Calculations on rhombohedral Al4C3 (11-20) (8.3 Å thick layer) with GGA-PBEsol yield a computed electronic band gap of 1.0 eV. As measured, bulk Al4C3 (R-3m) has a band gap of 2.3 eV (single crystal, optical absorption).
With GGA-PBE, we obtain for In_Cd in CdGeN2 in R3m (on 1 of 7 sublattice sites) an average DOS within approximately ±0.4 eV of the Fermi level of 0.079 states/eV per atom.
With GW (G0W0@PBE), we obtain for Sn3GeO8 in C2/m a computed electronic band gap of 2.4 eV.
With GGA-PBE, we obtain for Ba2SrCaZr4O12 in I4/mmm a computed electronic band gap of 3.2 eV.
Calculations on trigonal Te with r²SCAN (remark: doubtful: the gap is so narrow that the bands may be crossed or inverted) yield a computed electronic band gap of 0.1 eV. Experiment gives it a band gap of 0.33 eV.
With LAK, we obtain for a 2D form of GeBiSbTe4 an ionisation energy of 5.2 eV.
With GGA-PBE, we obtain for the (010) surface of Pt2GeSi in P21/m (3.7 Å film) (remark: doubtful: it includes the strain energy of another functional's geometry) a specific surface energy of 0.8 J/m^2.
With GGA-PBE, we obtain for Li_Be in wurtzite BeO in P63mc (12.5% Li doping, +2.4% biaxial strain in the (0001) plane) a cell parameter a of 2.779 Å, a unit-cell parameter c of 4.457 Å, an average nearest-neighbor distance at the 4-coordinate dopant site of 1.839 Å and a change in cell volume per atom of 2.035 %.
Calculations on Al4PSb2As in Pmm2 with PET-OMAD-S (machine-learned potential) yield a longitudinal sound velocity v_l (polycrystalline) of 5.254 km s⁻¹, a transverse wave speed c_T in a polycrystalline solid of 2.932 km s⁻¹ and a Θ_D (elastic) of 331.7 K.
Calculations on TiW4 in C2/m with GGA-PBEsol yield a shortest nearest-neighbor distance of 2.703 Å.
Calculations on Al3Nb3N8 in P-6 with DFT-LDA yield a density of 4.107 g/cm^3, an average nearest-neighbour interatomic distance of 1.859 Å, a cell parameter a of 8.232 Å, a unit-cell parameter c of 3.250 Å and a mean interatomic distance between aluminum and its 4 nearest neighbouring atoms of 1.884 Å.
Calculations on the (110) surface of CoRuAl2 in P4/mmm (8.2 Å film) with GGA-PBEsol yield a computed electronic band gap of 0.0 eV.
Calculations on the (001) surface of diamond cubic Si in Fd-3m (5.4 Å film, hydrogen-capped) with GGA-PBEsol yield an ionisation energy of 5.4 eV.
Calculations on a neutral Zn interstitial in CdZnO2 in P3m1 (36-atom cell, from the pure elements) with revPBE (remark: doubtful: it includes the strain energy of another functional's geometry) yield a defect formation energy of 1.5 eV.
With r2SCAN+rVV10, we obtain for RuCoNi in P21/m an average DOS within approximately ±0.2 eV of the Fermi level of 1.038 states/eV per atom, a spin polarization near the Fermi level of -12.12 % and a maximum site-projected spin moment of 1.796 Bohr magnetons.
Calculations on KNi2Se2 (100) in I4/mmm (5.8 Å thick layer) with GGA-PBEsol yield an average nearest-neighbour interatomic distance of 2.469 Å, a vertical distance between the film's topmost and bottommost nuclei of 4.357 Å and a shortest nearest-neighbor distance of 2.211 Å.
With GGA-PBE, we obtain for Mo_Ta in TiTaCo6 in P4/mmm (on 1 of 4 sublattice sites) an average DOS within approximately ±0.4 eV of the Fermi level of 1.102 states/eV per atom.
With GGA-PBE, we obtain for N_O (site 2 of 4) in CdZnW2O8 in P2 (12.5% N doping) a total spin magnetic moment of the cell of 1 Bohr magnetons.
Calculations on neutral V_Y (site 3 of 3) in Y3Sc2InP6 in P3m1 (vs. pure elements, 48 atoms/cell) with r²SCAN yield a defect formation energy of 6.6 eV.
Calculations on neutral Ti_Hf in HfTiS4 in P-3m1 (24 atoms per supercell) with PBE+D3(BJ) yield a mean outward NN displacement Δr around the defect of -0.075 Å and a max. displacement of host atoms of 0.075 Å.
Calculations on a sheet of YCl in R-3m (2 layers) with vdW-DF-cx yield an E_vac − E_F of 4.6 eV.
With GGA-PBEsol, we obtain for neutral V_Te (next to 3 Mn and 1 Zn) in MnZnTe2 in R3m (28 atoms per supercell) (remark: not the ground state) a computed max. energy gap near E_F of 0.304 eV and a computed energy of the lowest unoccupied state relative to the highest occupied state of 0.304 eV. As measured, undoped MnZnTe2 (alloy, F-43m) has an optical gap of 2.0 eV (UV-vis-NIR absorption edge).
Calculations on TaNbP2O10 in P4mm with GGA-PBEsol yield a ΔH_mix relative to NbPO5 (P4/nmm) and TaPO5 (P4/nmm) of 1.355 meV/atom.
With GGA-PBE, we obtain for neutral V_As in SrPd2As2 in I4/mmm (25 atoms per supercell) a mean outward NN displacement Δr around the defect of 0.356 Å and a max. displacement of host atoms of 0.494 Å.
Calculations on BiSbS2Br2 in Pmn21 with PBE+D3 (remark: doubtful: it includes the strain energy of another functional's geometry) yield a ΔE_f of -0.6 eV/atom.
Calculations on FeB-type HfSi with DFT-LDA (remark: doubtful: it includes the strain energy of another functional's geometry) yield a ΔE_f of -0.9 eV/atom. In experiments on it, the formation enthalpy is -34 kcal/mol (298 K, listed as formation energy).
With LAK, we obtain for In2Ga3P2As3 in Cm a directionally averaged hole effective mass (harmonic mean) of 0.194 m_e.
With HSE06@PBE, we obtain for PtSiS (001) in P213 (5.8 Å thick layer) an ionisation energy of 6.1 eV.
With PET-OMat-S (machine-learned potential), we obtain for HfZr2Ni3Al3 in Amm2 a ΔE_f of -0.6 eV/atom.
With r2SCAN+D3(BJ), we obtain for a sheet of TaMoSe4 in Cm (1 layer) an average nearest-neighbour interatomic distance of 2.553 Å, a z_max − z_min of the atomic positions of 3.338 Å, a cell parameter a of 3.393 Å and a length of lattice vector b of 5.885 Å.
Calculations on N substituting for O (next to 2 Al and 2 In) in InAlO3 in R32 (16.7% N) with WC yield a computed max. energy gap near E_F of 1.326 eV and a computed energy of the lowest unoccupied state relative to the highest occupied state of 0.284 eV.
Calculations on Li3VS4 in P-43m with GGA-PBEsol yield a density of 1.597 g/cm^3, an average nearest-neighbour interatomic distance of 2.264 Å, a cell parameter a of 5.925 Å and a mean interatomic distance between lithium and its 4 nearest neighbouring atoms of 2.458 Å.